Calculated properties

Hf₂Se₈TaZr in P2/m, uniaxial ε_[010] = +1%, ε⊥ = 0 by r²SCAN+D3(BJ) => average nearest-neighbour interatomic distance 2.640 angstrom, minimum first-shell distance around Ta 2.609 angstrom, longest Ta–neighbour distance in the first coordination sphere 2.629 angstrom
AlN₅Sc₃Y in Cm, +1% equibiaxial strain in (010), other strain components zero by SCAN => strain energy per atom 2.891 meV/atom, average in-plane normal stress (+ tensile, − compressive) 4.086 GPa
HfSi2O6 in C222, -2.4% biaxial strain in the (100) plane by WC (remark: doubtful) => harmonic mean of the directional hole effective masses 2.507 m0
BrGa₂P in P4/mmm by r²SCAN+rVV10 => density of states N(E) averaged over approximately EF ± 0.2 eV 0.291 states/eV per atom, mean Fermi speed 8.492 10⁵ m/s
AgAlLi₂ in F4̄3m by GGA-PBEsol => elastic stiffness constant C44 52.12 GPa, ν_VRH 0.268, aggregate compressional wave velocity VP 4.856 km s⁻¹, isotropic aggregate VS 2.736 km s⁻¹, ΘD (elastic) 366.7 K
SnSe2, sheet, +1% biaxial strain in its plane by GGA-PBE => strain energy per atom 1.884 meV/atom, mean in-plane stress (σxx + σyy)/2 (negative in compression) 0.699 N/m
AlBN2 in Pmm2 by vdW-DF2 => electron effective mass 0.57 m0
silver selenide (Ag₂Se) in Fm3̄m, biaxial ε∥ = +1.2%, (001) plane by GGA-PBE => cell volume per atom 22.3 Å^3/atom [experiment: unstrained Ag2Se (P212121): volume = 19.80 Å³/atom (diffraction)]
FeNi in R3̄m by DFT-LDA (remark: doubtful: it includes the strain energy of another functional's geometry) => energy relative to the CsCl-type phase -113.0 meV/atom
P₄Sr₃ in Fdd2, uniaxial ε_[001] = +4.5%, ε⊥ = 0 by GGA-PBEsol => average nearest-neighbour interatomic distance 2.588 angstrom, minimum first-shell distance around P 2.243 angstrom, longest P–neighbour distance in the first coordination sphere 2.300 angstrom
CoCuPt in P3m1, biaxial ε∥ = -1.6%, (0001) plane by GGA-PBEsol => total magnetic moment per atom 0.62 Bohr magnetons per atom
lithium manganese silicate (Li₂MnSiO₄) in Fmm2 by MACE-MPA-0 (machine-learned potential) => cell volume per atom 10.9 Å^3/atom [experiment: Li2MnSiO4 (Pmn21): volume = 10.52 Å³/atom (295 K, diffraction)]
C₂HfTa in C2/m, C2/m site ordering by PET-OMAD-S (machine-learned potential) => isotropic aggregate VS 3.492 km s⁻¹, ΘD (elastic) 510.7 K
Ge₃N₈SiZn₄ in P1 by PBE0@PBE => calculated lowest direct bandgap 4.136 eV
HgZnS2 in P63mc, +0.8% uniaxial strain along [11-20] by GLLB-SC => calculated lowest direct bandgap 1.229 eV
Al₂Ga₂InSb₅ in R3m by PET-MAD-S 1.6 (machine-learned potential) => cell volume per atom 30.3 Å^3/atom
wurtzite mercury telluride in P6₃mc, at the lattice parameters of CdTe by PBEsol+D3(BJ) => calculated band gap Eg 0.00 eV [experiment: unstrained HgTe (F-43m): band gap = 0.0 eV (300 K)]
B1 aluminum nitride, at 3 GPa by r²SCAN => static εr 17.2 [experiment: AlN (2H, P63mc) at ambient pressure: static permittivity = 8.5]
GST124 (GeSb₂Te₄), nanosheet by r²SCAN (remark: doubtful) => VBM depth below vacuum 5.24 eV
Pb2SiN2Cl2 in C2/m by HSE06@PBE => calculated lowest direct bandgap 3.097 eV
AgGaSSe, nanosheet, at the lattice parameters of InGaSSe by GGA-PBE => average nearest-neighbour interatomic distance 2.474 angstrom, thickness between the outermost atoms 4.725 angstrom, mean distance between the silver site and the 4 closest atoms 2.515 angstrom
Mo₄SSe₅Te₂ in P3m1, ordered, space group P3m1, 12% unlike pairs by DFT-LDA (remark: doubtful: the gap is so narrow that the bands may be inverted) => electron effective mass 0.63 m0
antiperovskite silver sulfide iodide in Pm3̄m by vdW-DF2 => formation energy per atom -0.31 eV per atom
ordered In₀.₇₅Ga₀.₂₅As in P4̄3m, under uniaxial strain of -0.8% in the [111] direction by PBE+D3 => cell volume per atom 27.2 Å^3/atom